crystal	space group	experiment	functional	remark	heat of formation [eV per atom]
Cu₂Ir₅	Immm	-	PET-OMAD-S (machine-learned potential)	-	0.07
tetragonal barium magnesium disilicate	-	-	GGA-PBEsol	-	-3.07
AlCuRu	F-43m	-	HSE	-	0.23
HfKBr₂Cl	Cmcm	-	SCAN	doubtful: it includes the strain energy of another functional's geometry	-1.58
HfCaSr₅O₈	Immm	-	GGA-PBEsol	-	-3.05
Cu₃Ni₇	C2/m	-	HSE	doubtful: it includes the strain energy of another functional's geometry	0.01
Sr2Hg4In2BiSb	Cm	-	GGA-PBEsol	-	-0.40
In₂BiLaO₆	Pmn2₁	-	HSE	-	-2.01
GaAu₂Te₃	Cc	-	HSE	doubtful: it includes the strain energy of another functional's geometry	-0.21
Al₅PSb₄	R3m	-	N12	doubtful: it includes the strain energy of another functional's geometry	-0.05
PdSrP	I4₁md	-	GGA-PBEsol	-	-1.03
GaAlLi₂Te₄	I-4	-	DFT-LDA	-	-0.64
Cu₃Pt	P6₃/mmc	Cu3Pt (Pm-3m): formation enthalpy = -43.2 kJ/mol	HSE	doubtful: it includes the strain energy of another functional's geometry	-0.16
BiNi₂SbAs₂	P2₁	-	PET-OMat-S (machine-learned potential)	-	-0.13
La₂SbSe	R-3m	-	GGA-PBEsol	-	-1.64
Ti3Co2Ga3	P-62m	-	PET-OMat-S (machine-learned potential)	-	-0.48